DFT results

PBE+D3(BJ) run on Al5GaSb6(010) surface (Cm, monoclinic), 19.8 Å slab finished: IP = 4.59 eV
r2SCAN+rVV10 run on Br4Nb2S3Se (Cm, monoclinic), nanosheet, 2-layer-thick film finished: IP = 5.78 eV
r2SCAN run on CdSb2(100) surface (Pna21, orthorhombic), 22.7 Å slab finished: IP = 4.59 eV
RPBE run on α-cristobalite SiO2 (P41212), (001) surface, 8.9 Å film finished: IP = 8.06 eV [experimental value: SiO2 (amorphous): ionisation energy = 9.4 eV]
HSE06 run on MgP2S6Sn, nanosheet finished: IP = 6.17 eV
PBE run on Zn3O2S (Imm2), (100) surface, 3.5 Å film finished: IP = 6.22 eV
PBE run on SSeW, nanosheet (remark: doubtful) finished: IP = 4.97 eV
PBE run on Sc2InAlN4 (C2/m), (010) surface, 7.9 Å film finished: IP = 4.01 eV
LDA run on zinc-blende SZn(110) surface, 17.0 Å slab finished: IP = 6.05 eV [experimental value: ionisation energy = 7.5 eV ((110) face, photoemission)]
PBE+D3(BJ) run on GaInS2 (R3m, rhombohedral), nanosheet, 4-layer-thick film (remark: doubtful) finished: IP = 5.18 eV
r2SCAN+rVV10 run on rock-salt ClCs(110) surface (Fm-3m, cubic), 9.8 Å slab finished: IP = 5.81 eV [experimental value: ClCs (Pm-3m): ionisation energy = 7.71 eV (photoelectric threshold)]
PBE run on GeSb2Te4, nanosheet (remark: doubtful) finished: IP = 5.13 eV
vdW-DF-cx run on rock-salt NaCl (Fm-3m), (001) surface, 14.0 Å film finished: IP = 6.44 eV [experimental value: NaCl (Fm-3m): ionisation energy = 8.54 eV (photoelectric threshold)]
PBEsol run on ilmenite-type KO3Sb(11-20) surface, 8.1 Å slab finished: IP = 6.35 eV
HSE06 run on GaIn2Sb3(010) surface (Imm2, orthorhombic), 20.3 Å slab finished: IP = 4.78 eV
PBEsol run on BrN3SnTi2(110) surface (P4/mmm, tetragonal), 4.3 Å slab finished: IP = 5.30 eV
LDA run on SSeSn (P3m1, trigonal), nanosheet, 5-layer-thick film (remark: doubtful) finished: IP = 6.51 eV
PBEsol run on BrCs3I2(110) surface (P4/mmm, tetragonal), 6.3 Å slab finished: IP = 5.14 eV
r2SCAN+D3(BJ) run on MoSSe3W (Pmn21, orthorhombic), nanosheet, 2-layer-thick film (remark: doubtful) finished: IP = 4.97 eV
PBE run on zinc-blende SnC (F-43m), (110) surface, 10.7 Å film, hydrogen-capped finished: IP = 4.53 eV
HSE06@PBE run on CdMgTe2(11-20) surface (P3m1, trigonal), 4.6 Å slab finished: IP = 6.26 eV
LDA run on zinc-blende InSb(110) surface, 11.7 Å slab finished: IP = 4.75 eV [experimental value: ionisation energy = 4.77 eV (single crystal, (110) face, 300 K, p-type, 5e14 cm-3, photoelectric emission)]
LDA run on sinoite (N2OSi2), (110) face, 9.4 Å slab finished: IP = 7.17 eV
PBE run on Ga3Al3As2PSb3 (P31m), (10-10) surface, 18.8 Å film finished: IP = 4.52 eV
r2SCAN+D3(BJ) run on GaIn5Se6 (Cm, monoclinic), nanosheet, layer number N = 1 (remark: doubtful) finished: IP = 6.12 eV
PBE run on HfPt3Se8 (P2/m, monoclinic), nanosheet, layer number N = 1 finished: IP = 5.13 eV
r2SCAN+rVV10 run on HfMoN2O2 (C2/m), (110) surface, 11.2 Å film finished: IP = 6.21 eV
HSE06 run on AsB (P63/mmc, hexagonal), nanosheet, layer number N = 1 finished: IP = 5.20 eV
PBE run on cubic CoSe2 (Pa-3), (001) surface, 5.8 Å film finished: IP = 4.89 eV
rev-vdW-DF2 run on 3R-MoSe2 (R3m), sheet, 3 layers (remark: doubtful) finished: IP = 5.19 eV
PBEsol run on alpha-quartz BeF2 (P3121), (0001) surface, 12.2 Å film finished: IP = 9.62 eV
HSE06@PBE run on HfSSe (P3m1, trigonal), nanosheet, layer number N = 1 (remark: doubtful: the k-mesh, or the interpolation on it, may be too coarse) finished: IP = 6.17 eV